Simulation summary

Q: What does optB88-vdW give for orthorhombic Ba2BiO9Pb2Sc (Cmmm, #65)?
A: The average electron effective mass is 0.46 mₑ.

Q: What does hybrid DFT (HSE06) give for hexagonal CrMoP2 (P-6m2, #187) (P-6m2 chemical order, 19% hetero-pairs) (remark: doubtful: it includes the strain energy of another functional's geometry)?
A: The E_rel (reference: P-6m2 ordering, 12% unlike pairs) is -1.739 meV per atom.

Task: estimate the hybrid DFT (HSE06) result for tetragonal Ca2P4SiSn (I-4, #82).
Answer: mass per unit volume 3.022 g/cm^3, average nearest-neighbor distance 2.427 Å, unit-cell parameter a 6.706 Å, lattice parameter c 8.575 Å and average distance from the Ca site to its 4 nearest neighbors 2.889 Å

Task: estimate the mBEEF result for tetragonal Be4CsSb3 (P4/mmm, #123).
Answer: volume per atom 23.7 Å^3/atom

Q: What does r2SCAN+D3(BJ)-ATM give for rhombohedral Al2Si3Zr5 (R-3m, #166)?
A: The electronic density of states near the Fermi level (within about 0.2 eV) is 0.483 states/eV per atom.

Q: What does M11 give for cubic Ag2Se (Pn-3m, #224)?
A: The theoretical VBM–CBM gap is 7.48 eV.
Experiment gives Ag2Se (P212121) a band gap of 0.07 eV (approximate).

Q: What does hybrid DFT (HSE06) give for a freestanding sheet of MoS4Sn (isotropic in-plane strain of +3.2%)?
A: The electron affinity χ is 6.01 eV.

Q: What does DFT (r2SCAN) give for InAl3P3Sb (Pmm2) (-1% uniaxial strain along [001]) (remark: doubtful)?
A: The average electron effective mass is 0.30 mₑ.

Q: What does DFT-PBEsol give for tetragonal AlFe2Ti (P4/mmm, #123) (remark: without LO-TO splitting)?
A: The highest phonon wavenumber at q = 0 (without LO–TO splitting) is 365 1/cm.

Task: estimate the RS-DDH result for triclinic AlC4Cs2GaO12 (P-1, #2) (uniaxial strain ∥ [100]: +2%).
Answer: strong-absorption edge at α = 10 × 10⁴ cm⁻¹ 8.914 eV, reflectivity R(λ = 589 nm) 4.651 %, optical constant n at 589 nm 1.550, absorption index k at 589 nm 0.000, optical constant n at 193 nm 1.655 and absorption index k at 193 nm 0.000

Task: estimate the DFT (r2SCAN) result for rhombohedral ErRbS2 (R-3m, #166).
Answer: largest local magnetic moment (spin contribution) 2.797 μ_B

Q: What does DFT (LDA) give for trigonal Mo3S4Se2Te2W (P3m1, #156) (P3m1 chemical order, 4% hetero-pairs) (remark: doubtful: it includes the strain energy of another functional's geometry)?
A: The E_rel (reference: P3m1 ordering, 0% unlike pairs) is -0.194 meV per atom.

Task: estimate the SevenNet-0 (machine-learned potential) result for rhombohedral F6OsSr (R-3m, #166) (remark: doubtful: the cell is unstable against strain in DFT).
Answer: C11 34.45 GPa, C12 101.0 GPa, C13 42.30 GPa, C33 86.68 GPa and C44 -2.28 GPa

Task: estimate the r2SCAN+D4 result for Se (R-3m) (at 2 GPa).
Answer: volume per atom 24.6 Å^3/atom
Experimentally, Se (P21/c) at ambient pressure has a volume of 29.81 Å³/atom (299 K, diffraction).

Q: What does DFT (r2SCAN) give for trigonal Co2Nb3NiSi3 (P3m1, #156) (uniaxial strain ∥ [0001]: -1%)?
A: The reflectivity R(λ = 589 nm) is 49.84 %, the optical constant n at 589 nm is 4.813, the absorption index k at 589 nm is 2.143, the optical constant n at 193 nm is 1.519 and the absorption index k at 193 nm is 2.587.

Task: estimate the SevenNet-l3i5 (machine-learned potential) result for hexagonal AlCu6Sn (P-6m2, #187) (at the lattice parameters of Cu6InSn).
Answer: C44 26.33 GPa, Poisson's ratio from the Hill-averaged bulk and shear moduli 0.377, polycrystalline longitudinal sound velocity 3.872 km/s, vt (polycrystal) 1.722 km/s and elastic Debye temperature θD 237.9 K

Task: estimate the hybrid DFT (HSE06) result for rhombohedral Al2Au2Cd2Sr (R-3m, #166).
Answer: enthalpy of formation -0.39 eV/atom

Q: What does DFT (r2SCAN) give for orthorhombic Cu3GaZr2 (Fmmm, #69)?
A: The enthalpy of formation is -0.29 eV/atom.

Q: What does PET-OMat-S+D3(BJ) (machine-learned potential) give for Hf2CN4 (P-3m1)?
A: The enthalpy of formation is -1.28 eV/atom.

Q: What does PBEsol0 give for monoclinic Be2Cd2SSe4Zn (Cm, #8) (P1 chemical order, 50% hetero-pairs) (remark: doubtful: it includes the strain energy of another functional's geometry)?
A: The E_rel (reference: Cm ordering, 42% unlike pairs) is 4.636 meV per atom.

Task: estimate the MACE-MPA-0 (machine-learned potential) result for trigonal Co9CuSn2 (P-3m1, #164).
Answer: volume per atom 12.5 Å^3/atom

Task: estimate the DFT-PBEsol result for tetragonal AgCaTe2 (P4/mmm, #123).
Answer: volume per atom 27.6 Å^3/atom

Task: estimate the SCAN result for orthorhombic MgPbS2 (Pmc2_1, #26) (at the lattice parameters of MgHgS2).
Answer: theoretical VBM–CBM gap 0.97 eV

Q: What does DFT-PBEsol give for Ti5Si (Cmmm) (at 5 GPa)?
A: The theoretical VBM–CBM gap is 0.00 eV.